We ran LDA on D03-ordered triiron aluminide (+2.4% equibiaxial strain in (111)) and found that its density of states N(E) averaged over approximately E_F ± 0.2 eV is 1.044 states/eV per atom, its Fermi velocity averaged over the Fermi surface is 2.297 10⁵ m/s, its spin polarization ratio near the Fermi energy is -53.75 % and its highest spin magnetic moment among all atomic sites is 2.453 μ_B. Measurements on unstrained Fe3Al (Fm-3m) find an ordered moment of 1.5 μB (for Fe).
We ran r2SCAN+SOC on Cd2InN [R-3m] (on the lattice of Mg2InN) and found that its density of states N(E) averaged over approximately E_F ± 0.2 eV is 0.380 states/eV per atom and its Fermi velocity averaged over the Fermi surface is 4.692 10⁵ m/s.
When Al₃NiRu₂ [P4/mmm, no. 123] is calculated with OFR2, the density of states N(E) averaged over approximately E_F ± 0.2 eV is 0.562 states/eV per atom.
When Sn₂Si [P3̄m1, no. 164] is calculated with LDA, the density of states N(E) averaged over approximately E_F ± 0.2 eV is 0.173 states/eV per atom.
We ran r2SCAN on vanadium diantimonide (VSb₂) [I4/mcm, no. 140] (-1% equibiaxial strain in (110)) and found that its density of states N(E) averaged over approximately E_F ± 0.2 eV is 0.698 states/eV per atom, its strain energy per atom is 2.929 meV per atom and its half-trace of the in-plane stress tensor (compression negative) is -2.430 GPa.
We ran HSE06 on AgNbMoAl [P4mm] and found that its density of states N(E) averaged over approximately E_F ± 0.2 eV is 0.570 states/eV per atom and its Fermi velocity averaged over the Fermi surface is 4.236 10⁵ m/s.
We ran r2SCAN on Pt2PdGa [P4/mmm] and found that its density of states N(E) averaged over approximately E_F ± 0.2 eV is 0.468 states/eV per atom, its Fermi velocity averaged over the Fermi surface is 6.883 10⁵ m/s, its Drude plasma energy ħω_p averaged over directions is 6.820 eV, its Drude plasma frequency for light polarized in the basal plane is 6.929 eV, its ω_p ∥ c is 6.596 eV and its (ρλ)_avg over directions is 8.450 10⁻¹⁶ Ω m².
We ran optB86b-vdW on Sn₂Mn₂Ba [I4/mmm, no. 139] (+1.5% shear, axes [100] and [001]) and found that its density of states N(E) averaged over approximately E_F ± 0.2 eV is 0.393 states/eV per atom and its highest spin magnetic moment among all atomic sites is 3.693 μ_B.
When CuNiZrSi₂ [I4̄m2, no. 119] (uniaxially strained by -2.4% along [100]) is calculated with LDA, the density of states N(E) averaged over approximately E_F ± 0.2 eV is 0.287 states/eV per atom, the strain energy per atom is 4.959 meV per atom and the tension-positive uniaxial stress is -4.874 GPa.
When SnCu₅Sb [P4/mmm, no. 123] is calculated with r2SCAN, the density of states N(E) averaged over approximately E_F ± 0.2 eV is 0.264 states/eV per atom.
When RhTaZr₂ [P4/mmm, no. 123] is calculated with LAK, the density of states N(E) averaged over approximately E_F ± 0.2 eV is 0.725 states/eV per atom and the Fermi velocity averaged over the Fermi surface is 4.351 10⁵ m/s.
We ran r2SCAN on Ni₅Pt [Cmmm, no. 65] and found that its density of states N(E) averaged over approximately E_F ± 0.2 eV is 1.246 states/eV per atom, its spin polarization ratio near the Fermi energy is -74.47 % and its highest spin magnetic moment among all atomic sites is 0.854 μ_B.
When Au₅Pd [Cmmm, no. 65] is calculated with r2SCAN+rVV10, the density of states N(E) averaged over approximately E_F ± 0.2 eV is 0.294 states/eV per atom.
We ran AM05 on Al₄NAs₃ [Amm2, no. 38] (remark: doubtful: the average over energy may be far from the value at the Fermi level itself, and can even change the other way) and found that its density of states N(E) averaged over approximately E_F ± 0.2 eV is 0.111 states/eV per atom.
When PbHgCu₂S₄ [I4̄2m, no. 121] is calculated with WC, the density of states N(E) averaged over approximately E_F ± 0.2 eV is 0.277 states/eV per atom.
We ran BLYP on Ru₄NiCo [P4/mmm, no. 123] and found that its density of states N(E) averaged over approximately E_F ± 0.2 eV is 1.182 states/eV per atom.